With DFT (r2SCAN), we obtain for Ta3W2C4 (R-3m) (no spin) a computed VBM–CBM gap of 0.00 eV.

With DFT (PBEsol), we obtain for Mn5PtGa2O12 (C2/m) (remark: the magnetic order is undecided) a total magnetic moment per atom of 0.22 μB per atom.

Calculations on NpPt2Si2 (I4/mmm) with DFT (r2SCAN) yield a heat of formation of -0.97 eV per atom.

With r2SCAN+rVV10, we obtain for 4H-GaP (P63mc) a total magnetic moment per atom of 0.00 μB per atom.

With r2SCAN+rVV10, we obtain for AgVSe2 (Cm) a crystal density of 6.29 g/cm3, a ΔE vs. competing phases of 64 meV/atom, a cohesion energy of 3.99 eV per atom and a DOS(E_F) of 0.29 per eV per atom.

With r2SCAN+rVV10, we obtain for TlBiSeI2 (P21/m) an E_exf of 11.7 meV/Å^2.

Calculations on NaBiTe2 (I4/mcm) with HSEsol yield a computed E_g^dir of 0.87 eV, a crystal density of 6.22 g/cm3 and a ΔE vs. competing phases of 184 meV/atom.

With DFT (r2SCAN), we obtain for NaMnO2 (I41/amd) an average volume per atom of 10.6 A^3/atom. Experimentally, NaMnO2 (C2/m) has a volume of 10.70 Å³/atom (diffraction).

With r2SCAN+rVV10, we obtain for LiZn2AlTe4 (I-4) a heat of formation of -0.67 eV per atom.

Calculations on Mn2IrGe (I-4m2) with DFT (r2SCAN) yield a crystal density of 11.13 g/cm3, a ΔE vs. competing phases of 23 meV/atom, a cohesion energy of 4.71 eV per atom and a DOS(E_F) of 0.43 per eV per atom.

With hybrid DFT (HSE06), we obtain for HgZn(SCN)4 (I-4) a computed VBM–CBM gap of 3.64 eV.

With DFT (PBE), we obtain for V7Ir9 (I4/mmm) an average volume per atom of 14.0 A^3/atom.

With DFT (r2SCAN), we obtain for TaBN (Cmcm) an average volume per atom of 9.2 A^3/atom.

With DFT (r2SCAN), we obtain for HfZr3CN3 (Pm-3m) an average volume per atom of 12.2 A^3/atom.

With hybrid DFT (HSE06), we obtain for TaSbO3 (P-1) a computed E_g^dir of 2.08 eV.

With DFT (r2SCAN), we obtain for CeLuNp2O6 (R3) a crystal density of 9.35 g/cm3, a ΔE vs. competing phases of 70 meV/atom and a cohesion energy of 6.92 eV per atom.

Calculations on CuNbS3 (P21/m) with the learned potential PET-MAD, at its own relaxed structure and not DFT's yield a volume V after geometry optimisation with a machine-learned force field of 20.34 A^3/atom, an E_f (MLIP energies, MLIP-relaxed geometries) of -0.851 eV per atom and a machine-learned force field energy above the hull of competing phases at MLFF-optimised geometries of 35 meV/atom.

Calculations on BaCo5Ga6 (P6/mmm) (double counting: fixed, kelvin: 600) with PBEsol+DMFT at 600 K with a fixed double counting yield a magnetic-ion contribution to the states at the poorer edge of the DMFT gap (0 if there is no gap or a wide band sets it) of 0.0 %.

Calculations on CePd3Ga2 (P6/mmm) with DFT (PBE) yield an average volume per atom of 18.4 A^3/atom.

Calculations on LiBa2Ag3S4 (P-4m2) with r2SCAN+rVV10 yield a heat of formation of -1.25 eV per atom.

With DFT (PBE), we obtain for ScNiGe (I4/mmm) an average volume per atom of 19.8 A^3/atom.

With DFT (r2SCAN), we obtain for ordered In0.25Ga0.75 (Cm) an average volume per atom of 21.6 A^3/atom.

With DFT (PBEsol), we obtain for LaAuAl (Imm2) an average volume per atom of 22.7 A^3/atom.

With DFT (r2SCAN), we obtain for LaIrIn (Pnma) a crystal density of 10.65 g/cm3, a cohesion energy of 5.26 eV per atom and a DOS(E_F) of 0.59 per eV per atom.